Calculated properties

Calculations on Sc3InO (Pm-3m) with r2SCAN+rVV10 yield a formation energy of -1.67 eV/atom.
With PET-MAD-S 1.6 (machine-learned potential), we obtain for InB3AsSb3 (P3m1) a formation energy of 0.27 eV/atom.
Calculations on Rb2Mg2SbBi (P4mm) with DFT (PBEsol) yield a formation energy of -0.54 eV/atom.
With DFT (PBEsol), we obtain for SnGeTe (P4/nmm) a formation energy of 0.02 eV/atom.
With PET-OMat-S (machine-learned potential), we obtain for Pb3MgS2Se2 (R3m) a formation energy of -0.71 eV/atom.
Calculations on YBr3 (R-3) with PET-OMat-S (machine-learned potential) (remark: doubtful: it includes the strain energy of another functional's geometry) yield a formation energy of -2.07 eV/atom. Experiment gives it a formation enthalpy of -845.6 kJ/mol (298 K, solution calorimetry in 4 N HX).
Calculations on Zr2Pd (I4/mcm) with hybrid DFT (HSE06) yield a formation energy of -0.52 eV/atom.
With DFT (r2SCAN), we obtain for ordered PbSe0.8Te0.2 (R3m) a formation energy of -0.46 eV/atom.
With DFT (PBEsol), we obtain for AlGaB2Sb4 (Amm2) a formation energy of 0.29 eV/atom.
Calculations on Ba2Mg2SeS3 (Pmm2) with optB88-vdW yield a formation energy of -2.11 eV/atom.
With DFT (r2SCAN), we obtain for Mg3CaC6 (Pm) a formation energy of -0.06 eV/atom.
Calculations on HfSi7 (Fm-3m) with hybrid DFT (HSE06) yield a formation energy of 0.31 eV/atom.
Calculations on Ti2PdRhZn2In2 (P-4m2) with DFT (PBEsol) yield a formation energy of -0.39 eV/atom.
With MACE-MPA-0 (machine-learned potential), we obtain for Nb3W2C5 (P-6m2) a formation energy of -0.19 eV/atom.
With SevenNet-0 (machine-learned potential), we obtain for ordered Mg0.5Hg0.5O (C2/c) a formation energy of -1.47 eV/atom.
Calculations on PdBaO3 (P6_3mc) with vdW-DF-C09 yield a formation energy of -1.87 eV/atom.
With hybrid DFT (HSE06), we obtain for Ba2PbS3 (P-3m1) (remark: doubtful: it includes the strain energy of another functional's geometry) a formation energy of -1.70 eV/atom.
With r2SCAN+D4, we obtain for Al2ZnAgLa (I-4m2) a formation energy of -0.41 eV/atom.
Calculations on Zr2W3Al (R-3m) with LDA+SOC (remark: doubtful: it includes the strain energy of another functional's geometry) yield a formation energy of -0.15 eV/atom.
Calculations on AlZn3Sc4 (R-3m) with PET-MAD-S 1.6 (machine-learned potential) yield a formation energy of -0.46 eV/atom.
With PET-MAD-S 1.6 (machine-learned potential), we obtain for CuPd2Mg6 (P-3m1) a formation energy of -0.34 eV/atom.
With MACE-MPA-0 (machine-learned potential), we obtain for NbScCaBaO6 (F-43m) a formation energy of -3.16 eV/atom.
Calculations on ordered Cd0.6Mg0.4Te (Imm2) with DFT-LDA yield a formation energy of -0.55 eV/atom.
Calculations on Ta2SrBa3O9 (P-3m1) with MACE-MPA-0 (machine-learned potential) yield a formation energy of -3.13 eV/atom.